First-principles data

| formula | symmetry | case | observed | theory | remark | result |
|---|---|---|---|---|---|---|
| Ga₃P₂As | P6₃mc | - | - | LDA | - | volume 20.4 Å³ per atom |
| barium titanate | R3̄ | - | BaTiO3 (tetragonal perovskite, P4mm): highest zone-centre phonon = 520 cm⁻¹ (powder, 300 K, Raman spectroscopy) | r2SCAN | without LO-TO splitting | highest zone-center phonon 692 cm⁻¹ |
| BaSrSe2O6 | R-3 | - | - | MACE-MPA-0 (machine-learned potential) | - | volume 18.8 Å³ per atom |
| Na₂HfWO₆ | R3̄ | - | - | PBEsol | - | volume 12.0 Å³ per atom |
| NbOsSb | F-43m | - | - | PBEsol | - | volume 19.5 Å³ per atom |
| fergusonite LaNbO4 | C2/c | +2% biaxial strain in the (010) plane, other dimensions held | unstrained LaNbO4 (monoclinic fergusonite, C2/c): band gap = 4.35 eV (powder, UV-vis diffuse reflectance) | HSE06 | - | computed smallest direct gap 5.367 eV |
| Sc₂BiSbSe₂ | P4mm | - | - | HSE06 | - | computed band gap 0.00 eV |
| ordered Ba₀.₅Sr₀.₅Al₂O₄ | P1 | - | - | HSE06 | - | computed band gap 5.87 eV |